Q: What does r2SCAN give for Co2Zr (space group No. 194)?
A: The V/N is 14.0 Å^3/atom.
In experiments on Co2Zr (Fd-3m), the volume is 13.89 Å³/atom (diffraction).

Q: What does r2SCAN give for Fe2ZnS4 (space group No. 31)?
A: The V/N is 20.7 Å^3/atom.

Q: What does r2SCAN+rVV10 give for In2GeSe2 (space group No. 62)?
A: The V/N is 28.7 Å^3/atom.

Q: What does r2SCAN+U give for MnZnO2 (space group No. 121)?
A: The V/N is 12.5 Å^3/atom.

Q: What does r2SCAN give for Ba2Sb2Te5 (space group No. 62)?
A: The V/N is 38.3 Å^3/atom.

Task: estimate the HSE06 result for W2NiO6 (space group No. 14).
Answer: V/N 10.8 Å^3/atom

Task: estimate the r2SCAN+U result for Cr2FeNaO8 (space group No. 12).
Answer: V/N 13.4 Å^3/atom

Task: estimate the r2SCAN result for TcHfSb (space group No. 216).
Answer: V/N 21.2 Å^3/atom

Q: What does PBEsol give for WHfN3 (space group No. 62)?
A: The V/N is 10.8 Å^3/atom.

Task: estimate the r2SCAN result for Cu4BaO5 (space group No. 12).
Answer: V/N 14.4 Å^3/atom

Task: estimate the r2SCAN result for B3NO6 (space group C2).
Answer: V/N 32.4 Å^3/atom

Task: estimate the r2SCAN+rVV10 result for AlSc2BiTe5 (space group No. 156).
Answer: V/N 31.5 Å^3/atom

Task: estimate the r2SCAN result for ZrMo2N4 (space group Pbcn).
Answer: V/N 11.3 Å^3/atom

Task: estimate the r2SCAN+rVV10 result for Ag2CuO(SeO3) (space group P-1).
Answer: V/N 13.5 Å^3/atom

Task: estimate the r2SCAN+rVV10 result for NiZnLa2S6 (space group No. 1).
Answer: V/N 20.5 Å^3/atom

Q: What does r2SCAN give for Cr3S4 (space group No. 141)?
A: The V/N is 17.9 Å^3/atom.
As measured, Cr3S4 (C2/m) has a volume of 15.71 Å³/atom (diffraction).